Within non-SCC DFTB (tight binding), beta-quartz SiO2 (-2% biaxial strain in the (11-20) plane) is found to have a total energy per atom referenced to zero strain of 6.983 meV atom⁻¹ and a mean biaxial stress (tension positive) of -4.272 GPa.
MgGePBi (R3m, No. 160) (-1.6% uniaxial strain along [1-100]) was studied in PBE (remark: doubtful: the k-mesh, or the interpolation on it, may be too coarse), where its unit-cell parameter c equals 27.95 Å and its avg. transverse strain εT equals 0.200 %.
WHfS3Te (P3m1) (at 1 GPa) was studied in PBE+D3(BJ), where its atomic volume equals 20.4 Å³ per atom.
Ni3Sn2Sb2 (C2/m, No. 12) (-1.5% uniaxial strain along [001]) was studied in LDA, where its unit cell dimension a equals 12.05 Å, its b equals 4.021 Å, its unit-cell parameter c equals 5.091 Å, its volumetric mass density equals 9.056 g/cc, its nearest-neighbor distance averaged over all atoms equals 2.531 Å and its min. Ni–1NN distance equals 2.471 Å.
Within LDA, TaPtS2Se2 (P-3m1, No. 164) (+1% biaxial strain in the (0001) plane, other dimensions held) is found to have a near-Fermi-level density of states (DOS, window half-width ≈ 0.2 eV) of 0.357 states/eV per atom.
In the lab, unstrained ZnS (P63mc) shows a volume of 19.81 Å³/atom (diffraction). Within PET-OMAD-S (machine-learned potential), wurtzite ZnS (-3% uniaxial strain along [1-100]) is found to have an atomic volume of 19.0 Å³ per atom.
TaW (Cmmm, No. 65) (-1.5% uniaxial strain along [010]) was studied in r2SCAN (remark: without LO-TO splitting), where its ω_max(Γ) equals 195 cm-1.
Within PBEsol, MgZn2O3 (P6_3mc, No. 186) (at 3 GPa) is found to have an atomic volume of 11.6 Å³ per atom.
Within PBEsol, MnN2O6 (Pa-3, No. 205) (+2% uniaxial strain along [111]) (remark: doubtful) is found to have a me* of 2.90 m₀.
Within PBEsol, GaAl3As3Sb (Pmm2, No. 25) is found to have a unit cell dimension a of 4.104 Å, a b of 4.106 Å, a unit-cell parameter c of 11.58 Å, a volumetric mass density of 4.231 g/cc and a nearest-neighbor distance averaged over all atoms of 2.494 Å.
Within rev-vdW-DF2, Ir3VO6 (R3) is found to have an atomic volume of 10.9 Å³ per atom.
Sb4S3Se3 (Pm, No. 6) (-0.5% uniaxial strain along [010]) was studied in r2SCAN+D3(BJ), where its hole effective mass mh* harmonically averaged over directions equals 1.135 m₀.
IrNiGe2 (Pmn2_1, No. 31) (+1% biaxial strain in the (001) plane, other dimensions held) was studied in PET-OMat-S (machine-learned potential), where its total energy per atom referenced to zero strain equals 3.426 meV atom⁻¹ and its mean biaxial stress (tension positive) equals 3.584 GPa.
Ti7Nb (Im-3m, No. 229) was studied in PBE, where its atomic volume equals 17.2 Å³ per atom.
TiAl3O6 (R3, No. 146) was studied in HSE03, where its largest atomic spin magnetic moment equals 0.920 μB.
Within PBEsol, MgZn5O6 (Cm, No. 8) (-0.75% biaxial strain in the (001) plane) is found to have a hole effective mass mh* harmonically averaged over directions of 0.625 m₀, a total energy per atom referenced to zero strain of 0.680 meV atom⁻¹ and a mean biaxial stress (tension positive) of -1.285 GPa.